{"formula": "monoclinic Mn2SeTe", "sg": "P2/m, No. 10", "xc": "PBEsol+U", "maximum local spin moment [μ_B]": 4.542}
{"formula": "Na2CuNiF6", "sg": "P4mm", "xc": "r2SCAN", "maximum local spin moment [μ_B]": 1.760}
{"formula": "TiCoGe", "sg": "P-62m", "case": "+0.75% biaxial strain in the (0001) plane", "xc": "PBE", "maximum local spin moment [μ_B]": 0.312, "strain-induced change in total energy [meV per atom]": 0.818, "average in-plane stress (σxx + σyy)/2 (tensile > 0) [GPa]": 1.368}
{"formula": "orthorhombic Ni2Cu2O3", "sg": "Fddd, No. 70", "xc": "r2SCAN", "maximum local spin moment [μ_B]": 1.340}
{"formula": "Eu2ZnAl3", "sg": "R-3m", "xc": "WC", "maximum local spin moment [μ_B]": 7.062}
{"formula": "tetragonal NiSr2TeO6", "sg": "I4/m, No. 87", "xc": "PBE+U", "remark": "not the ground state", "maximum local spin moment [μ_B]": 1.827}
{"formula": "monoclinic Sn3Mn5Li4O16", "sg": "Cm, No. 8", "xc": "PBE+U", "maximum local spin moment [μ_B]": 4.560}
{"formula": "cubic cobalt gallate", "sg": "Fd-3m, No. 227", "xc": "PBEsol", "remark": "doubtful", "maximum local spin moment [μ_B]": 2.505}
{"formula": "spinel MnCr2S4", "sg": "Fd-3m", "xc": "r2SCAN", "remark": "not the ground state", "maximum local spin moment [μ_B]": 4.328, "measured": "ordered moment = 4.7 μB (powder, for Mn, 4.2 K, neutron diffraction)"}
{"formula": "orthorhombic EuSb2Nb2O9", "sg": "Cmc21, No. 36", "xc": "PBE+U", "maximum local spin moment [μ_B]": 6.690}
{"formula": "CrCl3", "sg": "P3212", "xc": "r2SCAN+rVV10", "maximum local spin moment [μ_B]": 2.700, "measured": "ordered moment = 2.82 μB (for Cr, 4.2 K)"}
{"formula": "tetragonal Co2Y9As4", "sg": "P4/mbm, No. 127", "xc": "PBE", "maximum local spin moment [μ_B]": 0.000}
{"formula": "tetragonal BiPrSe2Cl2", "sg": "P4mm, No. 99", "xc": "r2SCAN", "maximum local spin moment [μ_B]": 1.867}
{"formula": "monoclinic Cr4Rb2O7", "sg": "Cm, No. 8", "xc": "PBE+U", "maximum local spin moment [μ_B]": 3.070}
{"formula": "triclinic Fe9Mg2Ca2O17", "sg": "P1, No. 1", "xc": "r2SCAN", "maximum local spin moment [μ_B]": 4.070}
{"formula": "MnBi2P2I2", "sg": "R-3m", "case": "-1.5% biaxial strain in the (0001) plane, other dimensions held", "xc": "rev-vdW-DF2", "maximum local spin moment [μ_B]": 4.018, "strain-induced change in total energy [meV per atom]": 4.019, "average in-plane stress (σxx + σyy)/2 (tensile > 0) [GPa]": -1.482}
{"formula": "CdCl2-type CoCl2", "sg": "R-3m", "case": "+0.8% uniaxial strain along [11-20]", "xc": "LDA+U", "maximum local spin moment [μ_B]": 2.692, "measured": "unstrained CoCl2 (rhombohedral, R-3m): ordered moment = 3.1 μB (for Co, neutron diffraction)"}
{"formula": "monoclinic MnCdSe2", "sg": "Pm, No. 6", "case": "+3% biaxial strain in the (100) plane, other dimensions held", "xc": "PBE0", "maximum local spin moment [μ_B]": 4.515}
{"formula": "cubic barium iron tantalate", "sg": "Fm-3m, No. 225", "xc": "r2SCAN", "maximum local spin moment [μ_B]": 4.130}
{"formula": "orthorhombic CoSrGeO4", "sg": "Pnma, No. 62", "xc": "PBE+U", "maximum local spin moment [μ_B]": 2.730}
{"formula": "trigonal NiZn2O3", "sg": "P-3m1, No. 164", "case": "-3% biaxial strain in the (0001) plane, other dimensions held", "xc": "LDA", "maximum local spin moment [μ_B]": 1.471}
{"formula": "orthorhombic iron(III) antimonate", "sg": "F222, No. 22", "case": "+1.6% biaxial strain in the (100) plane", "xc": "r2SCAN", "maximum local spin moment [μ_B]": 3.845, "strain-induced change in total energy [meV per atom]": 6.516, "average in-plane stress (σxx + σyy)/2 (tensile > 0) [GPa]": 5.141}
{"formula": "cubic Mn3Cr4NaO12", "sg": "Im-3, No. 204", "xc": "PBE+U", "maximum local spin moment [μ_B]": 3.940}
{"formula": "orthorhombic NbTiO4", "sg": "Pca21, No. 29", "xc": "PBEsol", "maximum local spin moment [μ_B]": 0.383}